Calculated properties

When WO3 (space group Pm-3m) (+1.6% uniaxial strain along [001]) is calculated with WC, the volume is 14.0 Å³/atom. Experimentally, unstrained WO3 (P21/c) has a volume of 13.24 Å³/atom (diffraction).